When ordered Na<sub>0.25</sub>Li<sub>0.75</sub>I (space group #221) is calculated with PET-OMAD-S (machine-learned potential), the isotropic aggregate V<sub>S</sub> is 1.758 km/s and the Debye temperature Θ<sub>D</sub> from the average sound velocity is 191.8 K. When zinc oxide (space group #216) is calculated with SCAN, the atomic volume is 11.8 Å³ per atom. In experiments on ZnO (P63mc), the volume is 11.90 Å³/atom (293 K, diffraction).